First-principles data

Na2InGaTe4 (I-4); PBEsol; cell volume per atom: 35.3 A^3/atom
Pt₃Ag (Pmmm); PBEsol; cell volume per atom: 15.3 A^3/atom; vs experiment: Pt3Ag (Pm-3m): volume 14.83 Å³/atom (diffraction)
CuAu I; PET-OMAD-S (machine-learned potential); cell volume per atom: 14.2 A^3/atom; vs experiment: volume 14.39 Å³/atom (diffraction)
AgScGa (P63/mmc); PET-OMat-S (machine-learned potential); cell volume per atom: 18.7 A^3/atom
Ga₂Se₂Te (R-3m), (0001) biaxial strain, ε = -0.5%; LDA; cell volume per atom: 22.3 A^3/atom; vs experiment: unstrained Ga2Se2Te (I41md): volume 28.26 Å³/atom (diffraction)
GaMn (Pm-3m); r2SCAN; cell volume per atom: 14.3 A^3/atom
V6PtAl (Pm-3); r²SCAN+SOC; cell volume per atom: 13.6 A^3/atom
AuLaSe₂ (Pnnm), (010) biaxial strain, ε = -4.5%; PET-OMat-S+D3(BJ) (machine-learned potential); cell volume per atom: 26.6 A^3/atom
Sn3Pb3Si2 (P3m1); optB88-vdW; cell volume per atom: 34.5 A^3/atom
Zr2Al (I4/mcm), +3% uniaxial strain along [100]; HSE06; cell volume per atom: 21.2 A^3/atom
MnSnF6 (P-1); PET-OMat-S (machine-learned potential); cell volume per atom: 16.1 A^3/atom; vs experiment: MnSnF6 (R-3): volume 14.93 Å³/atom (diffraction)
CaInO6I (P312); HSE06; cell volume per atom: 13.7 A^3/atom
Sc₃Sb (Pm-3n); r2SCAN; cell volume per atom: 22.8 A^3/atom
GaAl2BP4 (Pmm2), at 3 GPa; r2SCAN; cell volume per atom: 17.5 A^3/atom
Al₃InTeSe₃ (Cm); rVV10; cell volume per atom: 28.5 A^3/atom
MgPt2Ga (P4/mmm); HSE06; cell volume per atom: 14.9 A^3/atom
ZrTi₄C₄ (I4/m); r²SCAN+SOC; cell volume per atom: 11.9 A^3/atom
BaSiTeO₆ (P-6c2); mBEEF; cell volume per atom: 14.0 A^3/atom
MgK₂BrClI₂ (Immm); PBEsol; cell volume per atom: 33.0 A^3/atom
GaPdHf₄ (I422); vdW-DF3-opt2; cell volume per atom: 19.2 A^3/atom
SnCuAg (Pmc2₁); PET-OMat-S (machine-learned potential); cell volume per atom: 19.0 A^3/atom
W₄S₅Se₃ (P3m1), at 1 GPa; GFN1-xTB (tight binding); cell volume per atom: 17.3 A^3/atom
γ′-GaSe (R-3m); HSE06+D3(BJ); cell volume per atom: 23.7 A^3/atom; vs experiment: GaSe (P63/mmc): volume 24.24 Å³/atom (diffraction)
CdHg2Zn2Se5 (R3m); HISS+SOC; cell volume per atom: 26.1 A^3/atom
Cd₃ZnHg₂Se₆ (P1); PET-OMat-S (machine-learned potential); cell volume per atom: 29.1 A^3/atom
BiSb3S4Te2 (Cm); rVV10; cell volume per atom: 28.3 A^3/atom
KAlSeS (C2); PET-MAD-S 1.6 (machine-learned potential); cell volume per atom: 32.3 A^3/atom
half-Heusler PtTiGe (F-43m), (001) biaxial strain, ε = -1.6%; AM05; cell volume per atom: 17.1 A^3/atom
ZrSc₂Se₄ (Cmmm); r2SCAN; cell volume per atom: 22.6 A^3/atom
GaSeCl (P2₁/m); r²SCAN+D3(BJ)-ATM+SOC; cell volume per atom: 26.3 A^3/atom
V3Zn6Al2Ga (C2/m); r2SCAN; cell volume per atom: 13.7 A^3/atom
Cu₂SrTe₂ (I4/mmm), +2.4% uniaxial deformation along [100]; HSE12s+SOC; cell volume per atom: 25.4 A^3/atom